At the PET-OMat-S (machine-learned potential) level, neutral v_{Ir} (site 2 of 3) in Fe₁₃Ir₃ intermetallic in P4/mmm, #123 (32-atom supercell, Ir-rich conditions) shows a defect formation energy of 2.29 eV.

At the r²SCAN+D3(BJ) level, Cl_{Se} in ZrGeSeTe₃ in Cmc2₁, #36 (1 in every 6 substituted) shows a unit-cell edge length a of 3.927 angstrom, a lattice constant b of 16.78 angstrom, a unit cell dimension c of 10.55 angstrom, a mean distance between the dopant and its 3 nearest neighbours of 2.741 angstrom and a lattice volume change on a per-atom basis of -0.683 %.

At the HSE06 level, the (100) AgRaSF surface in P4/nmm, #129 (t_film = 8.6 Å) shows a calculated band gap of 2.44 eV.

According to r²SCAN+SOC, Hf2Zr2TiN5 in I4mm (remark: doubtful: it includes the strain energy of another functional's geometry) has a formation energy of -1.89 eV/atom.

According to PBEsol, neutral v_{Ga} (5-fold site) in La₂Rh₄ZnGa₃ intermetallic in P4̄m2, #115 (pure-element reservoirs, 30-atom supercell) has a defect formation energy of 2.26 eV.

According to r2SCAN, the (11-20) surface of Ti3VAl2N2 in P3m1 (5.9 Å film) has a WF of 3.40 eV.

According to HSE06, Zr_{Ga} in wolframite-type TaGaO₄ (25% Zr substitution) has a calculated max. energy gap near E_F of 4.721 eV and a calculated energy gap between occupied and unoccupied states of 0.000 eV. Experiment gives undoped TaGaO4 (P2/c) a band gap of 4.61 eV (powder, diffuse reflectance).

According to r2SCAN, neutral Pd_{Sc} in Sc₃Pd₂In₄ intermetallic in P6̄, #174 (supercell size: 27 atoms) has a density of states N(E) averaged over approximately E_F ± 0.4 eV of 0.442 states/eV per atom.

According to r²SCAN+rVV10, Au_{Cu} in CuC₄NH₃I in P1̄, #2 (1 in every 4 substituted) (remark: doubtful: it includes the strain energy of another functional's geometry) has an energy of substitution of 0.79 eV.

According to r²SCAN+rVV10, CoNiSi₂ (cobalt nickel silicide) in Pmc2₁, #26 has a density of states N(E) averaged over approximately E_F ± 0.2 eV of 0.312 states/eV per atom.

At the r2SCAN level, the (100) surface of Y4CoAg in C2/c (8.1 Å film) (remark: doubtful: it includes the strain energy of another functional's geometry) shows a surface formation energy of 1.09 J/m².

According to v2-sregTM, neutral Mo_{Si} (10-fold site) in Mo₃Si₄ (molybdenum silicide) in I4/mmm, #139 (supercell size: 35 atoms) has a density of states N(E) averaged over approximately E_F ± 0.4 eV of 0.328 states/eV per atom.

At the r2SCAN level, a neutral Ga-on-As antisite (site 4 of 6) in In2Ga5As6Sb in R3m (42-atom cell) shows an average outward displacement of the defect's nearest neighbors of -0.030 angstrom and a maximum change in position of a host atom of 0.043 angstrom.

At the r2SCAN level, Na2BiSbTe4 in P2/m shows a unit-cell edge length a of 7.695 angstrom, a lattice constant b of 4.443 angstrom and a unit cell dimension c of 8.005 angstrom.

At the GAM level, the (110) facet of Sc₂TiZn₃ intermetallic in P4/mmm, #123 (t_film = 4.6 Å) shows a WF of 3.77 eV.

According to r²SCAN+rVV10, Fe substituting for Cu in CuAu-ordered CuInS2 in P-4m2 (1 in 8) has a total spin moment per cell of 3.074 μB and a largest atomic spin magnetic moment of 2.777 μB.

According to LDA, the (101) facet of FeCu₂Al₄ intermetallic in I4/mmm, #139 (t_film = 11.5 Å) has a density of states N(E) averaged over approximately E_F ± 0.2 eV of 0.452 states/eV per atom.

At the HSE06 level, Nb6ON5 in I4/mmm (remark: doubtful: it includes the strain energy of another functional's geometry) shows a formation energy of -0.94 eV/atom.

At the PBEsol level, CaB₂C₂ in I4/mcm, #140 shows a formation energy of -0.35 eV/atom.

According to SevenNet-0 (machine-learned potential), Ga₂GeS in I4̄2d, #122 has a stiffness matrix element C44 of 7.93 GPa, a ν (Hill average) of 0.408, a longitudinal wave velocity of the polycrystalline aggregate of 3.454 km s⁻¹, a polycrystalline transverse sound velocity of 1.361 km s⁻¹ and a Θ_D (elastic) of 161.7 K.

According to LAK, neutral Pt_{Nb} (8-fold site) in Nb₅Pt₃O (niobium platinum oxide) in P6₃/mcm, #193 (supercell size: 36 atoms) has a density of states N(E) averaged over approximately E_F ± 0.4 eV of 0.627 states/eV per atom.

According to HSE06, Te_{Ti} (site 1 of 2) in La₄Ti₃O₁₂ (lanthanum titanium oxide) in R3̄, #148 (1 in every 6 substituted) has a calculated max. energy gap near E_F of 2.428 eV and a calculated energy gap between occupied and unoccupied states of 2.428 eV. As measured, undoped La4Ti3O12 (R-3) has a band gap of 3.95 eV (powder, diffuse reflectance onset).

At the HSE06 level, the (010) WCs₂O₂F₄ surface in C2/m, #12 (t_film = 12.3 Å) shows a calculated minimum vertical band gap of 4.172 eV.

At the LDA level, Ba4Sr8MgIn3 in I4mm (remark: doubtful: it includes the strain energy of another functional's geometry) shows a formation energy referenced to the P4mm phases of BaSr₂Mg and BaSr₂In of -6.774 meV atom⁻¹.